Task: estimate the r²SCAN result for monoclinic Cd3Au3Ag2 (C2/m) (remark: doubtful: two programs disagree under PBEsol).
Answer: average nearest-neighbor distance ⟨dNN⟩ 2.904 Å

Q: What does optB88-vdW give for orthorhombic YRhAuIn (Pmmm)?
A: The mean density of states in a window of roughly ±0.2 eV centred on EF is 0.517 states/eV per atom and the average electron speed at the Fermi level is 5.915 10⁵ m/s.

Q: What does r²SCAN give for rock-salt ZrN (Fm-3m) (-1.6% biaxial strain in the (111) plane)?
A: The mean atomic volume is 11.8 Å³/atom.
Measurements on unstrained ZrN (Fm-3m) find a volume of 11.99 Å³/atom (diffraction).

Q: What does GGA-PBEsol give for monoclinic K2NaAu3C6 (C2/m)?
A: The mean atomic volume is 21.5 Å³/atom.